Calculated properties

According to r2SCAN, Sc3In (Pm-3m) has a formation energy of -0.36 eV/atom.
At the r2SCAN level, a Ge<sub>6</sub>La<sub>5</sub>(131) slab (Cmmm) shows a surface energy of 0.74 J/m2.
According to r2SCAN, Zr5GaSb3 (P63/mcm) has a formation energy of -0.87 eV/atom.
According to r2SCAN, quasi-harmonic to first order, Sr2PbO4 (Pbam) has a mean linear thermal expansion at 300 K by r2SCAN of 11.3 10⁻⁶/K, a mean linear thermal expansion from 300 to 1000 K by r2SCAN of 12.5 10⁻⁶/K, a mean Grüneisen parameter at 300 K by r2SCAN of 1.52 and a thermal pressure coefficient at 300 K by r2SCAN of 3.44 MPa/K.
At the r2SCAN level, F<sub>2</sub>OSr<sub>2</sub> (P-3m1) shows a formation energy of -3.68 eV/atom.
According to HSE06, Al<sub>4</sub>As<sub>3</sub>P (P-43m) has a theoretical least direct gap of 2.00 eV.
In the lab, Zn3Ta2O8 (C2/c) shows a band gap of 4.5 eV (powder, UV-Vis diffuse reflectance). According to HSE06, Zn3Ta2O8 (C2/c) has a theoretical least direct gap of 5.46 eV.
At the r2SCAN level, a Hf<sub>3</sub>Ni<sub>2</sub>Zr<sub>2</sub>(111) slab (Cmmm) (no spin) shows a work function of 4.15 eV.
According to r2SCAN+DMFT at 600 K with a fixed double counting, paramagnetic, Co<sub>7</sub>Fe (Fm-3m) has a paramagnet's gap by DMFT of 0.0 eV, a largest instantaneous local moment along one axis by DMFT of 2.33 μB and a paramagnet's largest lasting local moment along one axis by DMFT of 1.70 μB.
At the r2SCAN level, OsY<sub>3</sub> (Pnma) shows a density of 7.06 g/cm³, an energy above competing phases of -20 meV/atom, a cohesive energy of 5.36 eV/atom and a states at Fermi level of 0.70 per eV per atom.
At the r2SCAN+rVV10 level, Cu<sub>2</sub>KSe<sub>4</sub>Ta (Ama2) shows a formation energy of -0.83 eV/atom.
According to r2SCAN, Hf2AlSi (Amm2) has a density of 9.52 g/cm³, an energy above competing phases of 51 meV/atom, a cohesive energy of 5.91 eV/atom and a states at Fermi level of 0.47 per eV per atom.